Simulation summary

With EAM (force field), we obtain for cubic AgAl [P213, no. 198] (remark: without LO-TO splitting) a highest zone-center phonon of 263 cm⁻¹.
Calculations on VSb4 [C2/c] with PET-OMat-S (machine-learned potential) (remark: without LO-TO splitting) yield a highest zone-center phonon of 242 cm⁻¹.
Calculations on orthorhombic K2MgH3F [Immm, no. 71] (+1% (001) biaxial strain) with DFT (r2SCAN) (remark: without LO-TO splitting) yield a highest zone-center phonon of 1176 cm⁻¹.
Calculations on cubic Li3Ga [Fm-3m, no. 225] (-2.4% (110) biaxial strain) with DFT (PBEsol) (remark: without LO-TO splitting) yield a highest zone-center phonon of 422 cm⁻¹.
Experiment gives unstrained Bi2Te3 (tetradymite, R-3m) a highest zone-centre phonon of 134 cm⁻¹ (Raman spectroscopy). With HSE06+D3(BJ), we obtain for rhombohedral bismuth telluride [R-3m, no. 166] (+3% [11-20] uniaxial strain) (remark: without LO-TO splitting) a highest zone-center phonon of 150 cm⁻¹.
With DFT (r2SCAN), we obtain for BaCa3MgTe5 [Cm] (remark: without LO-TO splitting) a highest zone-center phonon of 205 cm⁻¹.
With PET-OMat-S+D3(BJ) (machine-learned potential), we obtain for Nb2AsP [Pc] (remark: without LO-TO splitting) a highest zone-center phonon of 375 cm⁻¹.
In experiments on CuGaO2 (rhombohedral delafossite, R-3m), the highest zone-centre phonon is 729 cm⁻¹ (Raman spectroscopy). With DFT (PBEsol), we obtain for 2H-CuGaO2 [P63/mmc] (remark: without LO-TO splitting) a highest zone-center phonon of 750 cm⁻¹.